## rhombohedral TlGaSeTe (space group #160), point defect Br_{Te}, sublattice concentration 1/7
PBEsol+D3(BJ) results
computed gap between filled and empty levels: 0.000 eV

## tetragonal KCu₄S₃ (space group #123), neutral point defect V_{Cu}, periodic cell with 32 atoms
LAK results
density of states within about 0.4 eV of the Fermi level: 0.556 states/eV per atom

## BaTe3 (space group P-421m), (100) surface, 15.8 Å film
r²SCAN+rVV10 results
ionization potential: 5.2 eV

## tetragonal titanium(IV) oxide (space group #137)
PBE results
volume: 10 Å³ per atom
experiment: TiO2 (P42/mnm): volume = 10.38 Å³/atom (diffraction)

## rhombohedral chromium silicon tritelluride (space group #148), sheet, thickness 1 layer
PBE results
remark: doubtful: it includes the strain energy of another functional's geometry
formation energy: -0.2 eV per atom

## monoclinic Mg₃CdZn₂O₆ (space group #8), neutral point defect V_{Zn} (site 1 of 2), periodic cell with 36 atoms
PBE results
mean outward shift of the defect site's first shell of neighbours: 0.232 Å
largest shift of a host atom: 0.331 Å

## orthorhombic Hf₂ZrAl (space group #25), point defect Ta_{Hf} (next to 4 Al, 6 Hf and 2 Zr), sublattice concentration 1/16
PET-MAD-S 1.6 (machine-learned potential) results
substitution energy: 0.4 eV

## rhombohedral ordered Hg₀.₈Zn₀.₂Se (space group #160)
PBEsol results
volume: 28 Å³ per atom

## rhombohedral ordered CdS₀.₅Se₀.₅ (space group #160), (11-20) slab, 4.2-Å-thick slab
PBEsol results
surface energy: 0.3 J/m²

## monoclinic CoPtGeSi (space group #4)
PBE results
density of states within about 0.2 eV of the Fermi level: 0.539 states/eV per atom

## tetragonal YTeF (space group #129), (100) slab, 6.1-Å-thick slab
PBE0@PBE results
electron affinity: 2.1 eV

## cubic PdSbTe (space group #198), (001) slab, 6.6-Å-thick slab
PBE results
ionization potential: 4.7 eV